Calculated properties

Task: estimate the DFT-LDA result for Mo2Si (P-31m).
Answer: density of electronic states g(E) within roughly 0.2 eV on either side of the Fermi level 0.458 states/eV per atom

Task: estimate the r²SCAN+D3(BJ) result for Ti3C2As (No. 194) (biaxially strained by -2% in the (10-10) plane).
Answer: density of electronic states g(E) within roughly 0.4 eV on either side of the Fermi level 0.376 states/eV per atom, elastic strain energy 9.802 meV/atom and average in-plane normal stress (+ tensile, − compressive) -7.398 GPa

Q: What does r2SCAN meta-GGA give for MnNi5Ga4 (P4/mmm) (at 20 GPa)?
A: The atomic volume is 11 Å^3/atom.

Task: estimate the HSE03 result for Rb2ZnGeSe4 (P42/mcm) (remark: doubtful: it includes the strain energy of another functional's geometry).
Answer: energy relative to the I-42m ordering 153.1 meV/atom

Q: What does rev-vdW-DF2 give for Mo4TiSe8Te2 (P3m1)?
A: The density of electronic states g(E) within roughly 0.4 eV on either side of the Fermi level is 0.493 states/eV per atom.

Task: estimate the r2SCAN meta-GGA result for In2BaO4 (No. 11) ((100)-plane biaxial strain: +1.6%, cell clamped out of plane).
Answer: elastic strain energy 5.424 meV/atom and average in-plane normal stress (+ tensile, − compressive) 3.693 GPa

Q: What does rev-vdW-DF2 give for zirconium trisulphide (ZrS3) (No. 11) (uniaxial strain ε = -2.25% along [001])?
A: The directional harmonic mean hole mass ⟨1/mh*⟩⁻¹ is 0.691 m₀, the elastic strain energy is 1.825 meV/atom and the σ (uniaxial, tension positive) is -1.182 GPa.
Experiment gives unstrained ZrS3 (P21/m) a hole mass of 0.87 m_e (along b, nano-ARPES).

Q: What does LAK give for CuPt-ordered GaInSb2 (No. 160)?
A: The atomic volume is 34 Å^3/atom.

Task: estimate the rVV10 result for 3R-tantalum carbosulfide (No. 166) (biaxially strained by +1% in the (0001) plane).
Answer: atomic volume 17 Å^3/atom

Q: What does rigid-ion Morse (force field) give for calcium zirconium trioxide (CaZrO3) (No. 167)?
A: The atomic volume is 13 Å^3/atom.
When CaZrO3 (Pm-3m) is measured, the volume is 12.99 Å³/atom (diffraction).

Task: estimate the GGA-PBEsol result for ZnEu2H6 (No. 164).
Answer: transverse sound velocity vt of the polycrystalline aggregate 2.643 km s⁻¹ and Debye temperature ΘD from the average sound velocity 401.5 K

Q: What does WC give for HgZn2Cd2STe4 (P1) (P1 order with 67% unlike pairs) (remark: doubtful: it includes the strain energy of another functional's geometry)?
A: The energy relative to the C2 ordering is -0.558 meV/atom.

Q: What does RPA@r²SCAN give for MgCdSeTe (No. 160)?
A: The formation energy is -1.0 eV atom⁻¹.

Task: estimate the HSEsol result for S (Pnnm) (at 4.5 GPa).
Answer: calculated lowest direct bandgap 2.760 eV

Task: estimate the HSE06 hybrid DFT result for Al4InP4As (No. 82).
Answer: calculated lowest direct bandgap 2.795 eV and directional harmonic mean hole mass ⟨1/mh*⟩⁻¹ 0.308 m₀

Task: estimate the DFT-LDA result for CsK5Sb2 (P3m1).
Answer: Voigt–Reuss–Hill shear modulus 7.95 GPa, VRH-averaged elastic modulus E 20.60 GPa, single-crystal elastic constant C11 30.68 GPa, single-crystal elastic constant C12 14.30 GPa and single-crystal elastic constant C13 6.61 GPa